Computed values

Crystal  Space group  Functional  Result  measured
La2O2Te  I4/mmm  PBEsol  lattice constant a 4.082 Å; lattice constant c 12.963 Å  a = 4.113, c = 13.08 Å (diffraction)
NaH3Se2O6  P21/c  PBE  lattice constant a 5.894 Å; lattice constant b 5.148 Å; lattice constant c 11.733 Å; cell angle β 117.66 degrees  -
Ca3WO6  P21/c  r2SCAN+rVV10  lattice constant a 5.508 Å; lattice constant b 5.799 Å; lattice constant c 9.651 Å; cell angle β 124.46 degrees  a = 5.54, b = 5.79 Å (powder XRD, on the paper's own axes)
EuVO4  I41/amd  BEEF-vdW  lattice constant a 7.406 Å; lattice constant c 6.493 Å  a = 7.241, c = 6.368 Å (zircon, 300 K, powder XRD)
monoclinic NdPO4  -  HSE06  lattice constant a 6.408 Å; lattice constant b 6.990 Å; lattice constant c 8.140 Å; cell angle β 125.89 degrees  b = 6.956 Å (powder X-ray diffraction, on the paper's own axes)
Ag7PbP3S12  P21/c  r2SCANh  lattice constant a 10.858 Å; lattice constant b 9.976 Å; lattice constant c 21.347 Å; cell angle β 118.89 degrees  -
wolframite InTaO4  -  MS2  lattice constant a 4.838 Å; lattice constant b 5.804 Å; lattice constant c 5.160 Å; cell angle β 91.33 degrees  a = 4.832 Å (powder XRD, on the paper's own axes)
Bi2Hg3S2Cl8  C2/m  rVV10  lattice constant a 13.213 Å; lattice constant b 7.495 Å; lattice constant c 9.370 Å; cell angle β 117.64 degrees  a = 12.938, b = 7.383, c = 9.261 Å (on the paper's own axes)